Computed values

Pd3Li (space group Pm-3m) by GGA-PBE => average volume per atom 14.6 Å^3/atom
CrB-type NbB (space group Cmcm), (001) surface, 7.9 Å film by r²SCAN => computed band-gap energy 0.00 eV; vs experiment: bulk NbB (Cmcm): band gap 0 eV (a metal, no gap)
Al2Cu (space group P-3m1, #164) by GGA-PBE => density of states within about 0.4 eV of the Fermi energy 0.261 states/eV per atom
skippenite (Bi2Se2Te) (space group R-3m, #166) by DFT-LDA => average volume per atom 29.0 Å^3/atom; vs experiment: volume 29.43 Å³/atom (diffraction)
chalcopyrite In0.5Ga0.5P, (110) facet, 8.0 Å thin film by PET-OMat-S (machine-learned potential) => specific surface energy 0.64 J m⁻²
Ti3CrMo2N6 (space group P-6, #174) by PET-OMat-S (machine-learned potential) => K0 258 GPa
open-framework Si (Si24), neutral Si vacancy (site 2 of 3), 36-atom simulation cell, with respect to the elemental phases by GGA-PBE => E_form 3.84 eV
fluorite-type CoSi2 (space group Fm-3m, #225), (111) facet, 9.3 Å thin film by GGA-PBE => density of states within about 0.2 eV of the Fermi energy 0.689 states/eV per atom
WS2 (space group P63/mmc), sheet, 1 layer by PET-MAD-S 1.6+D3(BJ) (machine-learned potential) => formation energy from the elements -0.92 eV atom⁻¹
NiP (space group Pbca, #61), (010) facet, 10.3 Å thin film by GGA-PBE => density of states within about 0.4 eV of the Fermi energy 0.461 states/eV per atom
Ag2Cu2Al (space group R3m) by GGA-PBEsol => formation energy from the elements 0.02 eV atom⁻¹
GeSi2 (space group Pm, #6), Ga atom occupying a Si lattice site (site 6 of 8), 6.25% Ga doping by GGA-PBE => cell parameter a 6.826 Å, lattice parameter b 3.946 Å, cell parameter along the c axis 9.678 Å, mean dopant-site bond length (CN = 4) 2.441 Å, per-atom volume change ΔV/V0 0.839 %
FeNiCu (space group P3m1, #156), Mn atom occupying a Fe lattice site, substitution level 1/9 by GGA-PBEsol => density of states within about 0.4 eV of the Fermi energy 0.898 states/eV per atom, spin polarization around the Fermi energy -33.42 %, total magnetic moment per cell 26.87 μB, maximum atom-resolved spin moment 2.409 μB
TiMo4 (space group I4/m, #87), (110) facet, 10.0 Å thin film by GGA-PBE => average nearest-neighbor distance ⟨dNN⟩ 2.610 Å, distance between the top and bottom atomic planes of the slab 8.658 Å, min. internuclear distance 2.473 Å
rhombohedral MoS2, sheet, N = 2 layers by non-SCC DFTB+LJ (tight binding) => hole effective mass (harmonic mean over directions) 0.674 m0
vacancy-ordered double perovskite Rb2SnCl6 (space group Fm-3m), (111) surface, 5.8 Å film by PBE0@PBE => computed minimum direct band gap 5.063 eV; vs experiment: bulk Rb2SnCl6 (Fm-3m): optical gap 4.42 eV (powder, diffuse reflectance)